Computed values

Within WC, BiNbO4 (space group Pnna) (+4.5% shear deformation between [100] and [010]) is found to have a calculated band gap of 2.87 eV. Experiment gives BiNbO4 (Pnna) an optical gap of 3.08 eV (at an unstated temperature, by diffuse reflectance, on a polycrystal). Sr2TiTaO6 (space group P4/mmm) was studied in PW91, where its D(E) averaged from about 0.2 eV below to about 0.2 eV above E_F equals 0.222 states/eV per atom. In3AlSb4 (space group Pmm2) (+0.75% biaxial strain in the (100) plane) was studied in PBE0, where its calculated direct gap E_g,dir equals 1.355 eV. A two-dimensional (2D) nanosheet of ordered Hf0.5Zr0.5O2 was studied in HSE06@PBE, where its conduction band minimum below the vacuum level equals 2.53 eV. CuIn3 (space group P63/mmc) was studied in optB88-vdW, where its D(E) averaged from about 0.2 eV below to about 0.2 eV above E_F equals 0.373 states/eV per atom. Ti2HfCN2 (space group I4/mmm) was studied in MACE-MPA-0 (machine-learned potential) (remark: without LO-TO splitting), where its highest Γ-point phonon frequency equals 565 1/cm. Within r2SCAN, Sr2SnS4 (space group Ama2) ([100] axis strained uniaxially by +2%) is found to have a lattice parameter a of 10.25 Å, a b-axis lattice constant of 10.36 Å, a lattice constant c of 7.265 Å, a volumetric mass density of 3.636 g/cc, an average nearest-neighbor distance of 2.551 Å and a smallest first-neighbour distance of sulfur of 2.392 Å. In the lab, Sr2SnS4 (Ama2) shows a = 9.977, b = 10.311, c = 7.243 Å (powder X-ray diffraction, on the paper's own axes). In the lab, unstrained Sr2SnS4 (orthorhombic) shows a density of 3.76 g/cm³ (X-ray density). A two-dimensional (2D) nanosheet of Bi2SSeTe (isotropic in-plane strain of +1.5%) was studied in r2SCAN, where its frequency of the lowest Γ-point optical mode (negative values denote imaginary frequencies) equals 38.58 1/cm. Within r2SCAN, RbB2C6 (space group Amm2) (remark: doubtful: it includes the strain energy of another functional's geometry) is found to have a formation energy from the elements of -0.09 eV/atom. La2RuAlO6 (space group P4/mmm) was studied in PET-OMat-S (machine-learned potential), where its elastic stiffness constant C44 equals 45.16 GPa. Within optB88-vdW, WMoS3Se (space group P3m1) is found to have a calculated band gap of 0.88 eV. GeSiN2O (space group Cc) was studied in MACE-MPA-0 (machine-learned potential), where its formation energy from the elements equals -1.19 eV/atom. elpasolite Cs2LiLaCl6 (space group Fm-3m) (at 4 GPa) was studied in HSE06@PBE, where its calculated direct gap E_g,dir equals 6.462 eV. Within LDA, LaLiGa3 (space group I-4m2) (cell parameters taken from LaCuGa3) is found to have an average nearest-neighbor distance of 2.605 Å and a ⟨d⟩ from the Li site to its 4 NNs of 2.498 Å. Sn2Hg3Zn3S8 (space group P3m1) was studied in PET-OMAD-S (machine-learned potential), where its formation energy from the elements equals -0.38 eV/atom. δ-WN (space group P-6m2) was studied in PET-OMat-S (machine-learned potential), where its frequency of the lowest Γ-point optical mode (negative values denote imaginary frequencies) equals 324.6 1/cm. h-WO3 (space group P6/mmm) was studied in BLYP, where its elastic stiffness constant C33 equals 536.1 GPa, its elastic stiffness constant C44 equals 56.22 GPa, its Hill-averaged Poisson ratio equals 0.238, its v_L (polycrystal) equals 7.173 km s⁻¹, its transverse wave speed c_T in a polycrystalline solid equals 4.203 km s⁻¹ and its Debye characteristic temperature from elastic data equals 554.5 K. Experiment gives WO3 (phase not stated) a Debye temperature of 380 K (1 to 55 K, calorimetric, heat capacity). IrCo (space group R-3m) was studied in AM05 (remark: not the ground state), where its D(E) averaged from about 0.2 eV below to about 0.2 eV above E_F equals 1.380 states/eV per atom, its average Fermi velocity equals 3.987 10⁵ m/s, its near-E_F spin polarization equals -5.21 % and its maximum local spin moment equals 1.297 Bohr magnetons. L12 PdPt3 was studied in PBEsol, where its atomic volume equals 14.9 Å³ per atom. Within PBE, HfZr2SiO8 (space group I-4) is found to have a calculated band gap of 4.09 eV. CoNi3Si8 (space group Cmmm) (-0.8% uniaxial strain along [010]) was studied in r2SCAN, where its D(E) averaged from about 0.4 eV below to about 0.4 eV above E_F equals 0.154 states/eV per atom, its elastic strain energy equals 0.398 meV per atom and its uniaxial stress σ (positive in tension) equals -1.164 GPa. In4AlGa3N7As (space group Pm) was studied in PET-MAD-S 1.6 (machine-learned potential), where its bulk elastic modulus equals 143 GPa. Within PBEsol, Ca3GeS (space group Pnma) is found to have a formation energy from the elements of -1.19 eV/atom. rutile MgF2 (space group P42/mnm) (at 5 GPa) was studied in HSE06, where its calculated band gap equals 9.83 eV. Experiment gives MgF2 (P42/mnm) at ambient pressure a band gap of 12.4 eV (reflectance).